When double perovskite cesium sodium scandium chloride is calculated with HSE06+D3, the calculated minimum direct band gap is 5.59 eV and the density is 3.25 g/cm³.
When matlockite-type lead bromide fluoride is calculated with HSE06+D3, the calculated minimum direct band gap is 3.54 eV, the density is 7.86 g/cm³ and the energy above the convex hull of competing phases is -39 meV/atom.
In the lab, BiTaO4 (P-1) shows a band gap of 2.77 eV (powder, UV-visible diffuse reflectance). When orthorhombic bismuth orthotantalate is calculated with DFT-HSE06, the calculated minimum direct band gap is 4.49 eV.
We ran DFT-HSE06 on KPO2F2 (space group Pnma) and found that its calculated minimum direct band gap is 7.42 eV.
When orthorhombic NaCaNbS4 (space group No. 62) is calculated with DFT-HSE06, the calculated minimum direct band gap is 3.25 eV.
When monoclinic Zn2MoO4F2 (space group No. 5) is calculated with DFT-HSE06, the calculated minimum direct band gap is 4.28 eV.
Experiment gives ZnGa2Se4 (defective stannite, I-42m) a band gap of 2.44 eV (single crystal, 0 K, temperature-dependent optical absorption). We ran DFT-HSE06 on tetragonal zinc selenogallate (ZnGa2Se4) (space group No. 112) and found that its calculated minimum direct band gap is 2.30 eV.
When AgInS2 (I-42d) is measured, the band gap is 1.9 eV (chalcopyrite). We ran r²SCAN+rVV10 on chalcopyrite AgInS2 (space group I-42d) and found that its calculated minimum direct band gap is 0.78 eV.
We ran DFT-HSE06 on triclinic SrSb2O2S2 (space group No. 2) and found that its calculated minimum direct band gap is 1.85 eV.
Experimentally, Cs2Hg3Se4 (Ibam) has a band gap of 2.6 eV. We ran r²SCAN+rVV10 on orthorhombic Cs2Hg3Se4 (space group No. 72) and found that its calculated minimum direct band gap is 1.76 eV.
When YBiBr6 (space group R3) is calculated with DFT-HSE06, the calculated minimum direct band gap is 4.59 eV.
We ran DFT-HSE06 on tetragonal caesium uranate (Cs2UO4) (space group No. 139) and found that its calculated minimum direct band gap is 3.80 eV.
We ran DFT-HSE06 on K2TeSe2 (space group Imm2) and found that its calculated minimum direct band gap is 1.38 eV.
When KB3N3F (space group P-6) is calculated with DFT-HSE06, the calculated minimum direct band gap is 6.04 eV.
When tetragonal ThGeSiN4 (space group No. 82) is calculated with DFT-HSE06, the calculated minimum direct band gap is 4.53 eV.
We ran DFT-HSE06 on Ag2BeSiTe4 (space group I-4) and found that its calculated minimum direct band gap is 1.82 eV.